First-principles data

| crystal | symmetry | system | functional | remark | result | measured |
|---|---|---|---|---|---|---|
| LaPdAl4Ge2 | R-3m | - | DFT-r2SCAN | - | density of states within about 0.2 eV of the Fermi energy 0.208 states/eV per atom | - |
| CaCu2Al | P6_3/mmc | using the BaCu2Al cell parameters | DFT-r2SCAN | - | electrical resistivity at 300 K 17 micro-ohm cm | - |
| orthorhombic SrPbO3 | - | - | DFT-PBEsol | - | mean atomic volume 15 A^3/atom | volume = 14.54 Å³/atom (diffraction) |
| ZrNiSi4 | R-3m | - | DFT-r2SCAN | - | electrical resistivity at 300 K 26 micro-ohm cm | - |
| Cd3Hg3S2Se4 | P1 | - | MACE-MPA-0 (machine-learned potential) | - | formation energy -0.4 eV atom⁻¹ | - |
| ordered Cs0.5K0.5InO | Cm | - | DFT-PBEsol | - | lowest zone-center optical phonon frequency (negative if imaginary) 54.69 cm^-1 | - |
| MgYScAu2 | I-4m2 | - | DFT-r2SCAN | - | mean atomic volume 22 A^3/atom | - |
| GeO2 | I41/amd | - | PET-OMat-S (machine-learned potential) | - | lowest zone-center optical phonon frequency (negative if imaginary) 183.0 cm^-1 | - |
| Ti2Au | I4/mcm | - | DFT-r2SCAN | - | calculated band gap 0.0 eV | - |
| VZrSnSe6 | R3 | - | PBEsol+DMFT | - | highest long-lived on-site d-electron moment in the paramagnetic (PM) phase 0.693 Bohr magnetons; largest instantaneous d-shell moment m_inst 1.921 Bohr magnetons; quasi-particle mass in units of the bare band mass 1.456 | - |
| Sc4PdNi2Cu | R-3m | +4.5% shear deformation between [0001] and [1-100] | DFT-HSE06 | - | calculated band gap 0.0 eV | - |
| PdPtGe2 | Pmn2_1 | - | PBEsol+DMFT | - | highest long-lived on-site d-electron moment in the paramagnetic (PM) phase 0.008 Bohr magnetons; largest instantaneous d-shell moment m_inst 0.777 Bohr magnetons; quasi-particle mass in units of the bare band mass 1.009 | - |
| LiFeBr4 | I-4 | - | DFT-PBEsol | without LO-TO splitting | highest-frequency Γ mode without LO–TO splitting 304 cm^-1 | - |
| Co2PdSn4 | R-3m | (0001) biaxial strain, ε = +1.5% | HSE03 | - | density of states within about 0.2 eV of the Fermi energy 0.459 states/eV per atom; strain-induced change in total energy 5.036 meV per atom; average in-plane stress (tensile positive) 2.732 GPa | - |
| Ga2AlB2P5 | Cm | - | DFT-r2SCAN | - | mean atomic volume 17 A^3/atom | - |
| InAl5P4Sb2 | P3m1 | - | DFT-PBEsol | - | calculated band gap 0.0 eV | - |